Compound & Symmetry & System & Functional & Remark & Result & experiment \\
\hline
monoclinic Co$_{2}$GeSi & P2$_{1}$ & - & PBEsol & - & min. internuclear distance 2.304 Å & - \\
PtS2 & P-3m1 & - & PBE+D3(BJ) & - & V/N 17.2 Å^3/atom & volume = 18.26 Å³/atom (diffraction) \\
tetragonal NbTaK$_{2}$O$_{6}$ & P4/mmm & - & LDA (VWN) & - & computed E$_{gap}$ 1.75 eV & KTa0.5Nb0.5O3 (alloy): band gap = 3.6 eV \\
wurtzite aluminum nitride & - & point defect V$_{N}^{×}$, 36-atom supercell, N-rich conditions & RPBE & doubtful: it includes the strain energy of another functional's geometry & formation energy E$_{f}$ 5.98 eV & - \\
tetragonal Mo$_{2}$Ti$_{2}$CN & I-4m2 & - & PET-OMAD-S (machine-learned potential) & - & E$_{f}$ -0.70 eV per atom & - \\
wurtzite HgS & P63mc & - & PBE & - & lattice constant a 4.244 Å; unit-cell edge length c 6.925 Å; volumetric mass density 7.154 g/cm^3; average nearest-neighbor distance ⟨d$_{NN}$⟩ 2.595 Å; min. internuclear distance 2.595 Å & HgS (trigonal, red, P3121): density = 8.1 g/cm³ (293 K) \\
trigonal Sn$_{2}$S$_{3}$Se & P3m1 & point defect S$_{i}^{×}$, 24-atom supercell at +1% equibiaxial strain parallel to (0001), pure elements as reservoirs & optB86b-vdW & doubtful: it includes the strain energy of another functional's geometry & formation energy E$_{f}$ 1.31 eV & - \\
monoclinic GeSiC(010) slab & C2/m & t$_{film}$ = 6.9 Å & SevenNet-0 (machine-learned potential) & - & surface energy γ 0.54 J/m2 & - \\